Calculated properties

Calculations on Ti4GaAl3 (Pmmm) with AM05 yield a calculated band gap of 0.00 eV.

Calculations on the (10-10) face of PtNiTe2 (P-3m1) (7.2 Å film) with PBE yield a surface energy of 0.33 J/m2.

With MACE-MPA-0 (machine-learned potential), we obtain for Cs2AgInCl6 double perovskite (Fm-3m) a highest zone-centre vibration of the computed cell of 266.1 cm⁻¹.

With PBEsol, we obtain for a neutral Te vacancy (site 1 of 6) in a sheet of Bi3SbTe6 (20-atom cell) an electron affinity of 4.35 eV.

With HSE03, we obtain for a Fe(Nb) center in BaSrNb2O6 (I4/mmm) (1 in 6) a net spin moment of the cell of 1.604 μB and a largest spin moment on one atom of 3.728 μB.

Calculations on Y2AlGaO6 (R-3) with PBE yield a mean electronic relative permittivity of 4.394, a long-wavelength refractive index (mean over directions) of 2.096 and a birefringence (extraordinary less ordinary index) of -0.072.

Calculations on GaAl5As5P (Cm) with LDA yield a density of states within about 0.4 eV of the Fermi level of 0.277 states/eV per atom.

Calculations on a C(Si)^0 center in Zr2CSi (Pmc21) (32-atom cell, from the pure elements) with SevenNet-l3i5 (machine-learned potential) yield a formation energy of 0.51 eV.

Calculations on R8 Ge (R-3) with r2SCAN yield a density of states within about 0.2 eV of the Fermi level of 0.097 states/eV per atom.

With PBE+D3(BJ), we obtain for a sheet of SnHgSe2 (Cm) (4 layers) an ionization potential of 5.41 eV.

With PET-OMAD-S (machine-learned potential), we obtain for WMo2VS6O2 (Cm) (remark: doubtful: it includes the strain energy of another functional's geometry) an energy of mixing from WMo2VS8 and WMo2VO8 in the Cm structure of 52.57 meV/atom.

With PBE, we obtain for B20 NiSi (P213) a lattice constant a of 4.518 Å, a density of 6.248 g/cm³, a mean distance to the nearest neighbour of 2.366 Å and a shortest distance between two atoms of 2.366 Å. In the lab, NiSi (B31 (MnP type), Pnma) shows a density of 5.86 g/cm³.

Calculations on a Cs(K) center (site 2 of 2) in potassium ozonide (I4/mcm) (1 in 8) with PBE (remark: doubtful) yield a density of states within about 0.4 eV of the Fermi level of 0.664 states/eV per atom.

Calculations on 4H-carborundum (P63mc) with PBE yield a volume of 10.5 Å³/atom. As measured, SiC (R3m) has a volume of 10.35 Å³/atom (diffraction).

Calculations on a sheet of germanium disulphide (P42/nmc) (4 layers) with PBE+D3(BJ) yield a cleavage energy of 0.32 J/m2.

Calculations on Pd4Sb4TeSe3 (R3) with PET-MAD-S 1.6 (machine-learned potential) yield a transverse speed of sound in a polycrystal of 1.948 km/s and an elastic Debye temperature of 230.7 K.